First-principles data

Q: What does HSE06@PBE give for cesium strontium chloride (CsSrCl3) in P1 (+2.25% shear, axes [100] and [010])?
A: The computed lowest direct bandgap is 6.428 eV.

Task: estimate the PBE0 result for Mg4HfSiO8 in F-43m.
Answer: computed lowest direct bandgap 6.909 eV

Q: What does GGA-PBE give for ZnMg3S2Se2 in I4/mmm (ε_[100] = +2.25%, uniaxial)?
A: The computed lowest direct bandgap is 1.115 eV.

Q: What does r²SCAN give for Be2CaAs2 in P-3m1?
A: The computed lowest direct bandgap is 1.735 eV.

Q: What does GW (G0W0@PBEsol) give for InAlN2 in R-3m (ε_[0001] = +2.25%, uniaxial)?
A: The computed lowest direct bandgap is 3.239 eV.
Measurements on Al0.5In0.5N (alloy, wurtzite, P63mc) find an optical gap of 2.56 eV (film, sputtered on sapphire, degenerate n-type 10^20-10^21 cm-3, Burstein-Moss shifted).

Q: What does HSE06@PBE give for Zn4CdO5 in Cm?
A: The computed lowest direct bandgap is 1.985 eV.

Task: estimate the HSE result for Al2GaIn2As5 in R3m.
Answer: computed lowest direct bandgap 0.999 eV

Task: estimate the GW (G0W0@PBEsol) result for GeHfO4 in Cmmm.
Answer: computed lowest direct bandgap 3.196 eV

Task: estimate the HSE06@PBE result for AlIn2AsSb2 in Imm2 (at 1.5 GPa).
Answer: computed lowest direct bandgap 0.699 eV

Task: estimate the PBE0 result for tantalum(V) oxide (Ta2O5) in C2/m (ε_biax = +2% in the (100) plane).
Answer: computed lowest direct bandgap 5.476 eV
Experimentally, unstrained Ta2O5 (Amm2) has a band gap of 4.0 eV (powder, diffuse reflectance).

Q: What does HSE06@PBE give for K3TaNb2O9 in Cm?
A: The computed lowest direct bandgap is 4.268 eV.

Task: estimate the HSE result for yttrium indium oxide (YInO3) in R3c.
Answer: computed lowest direct bandgap 4.253 eV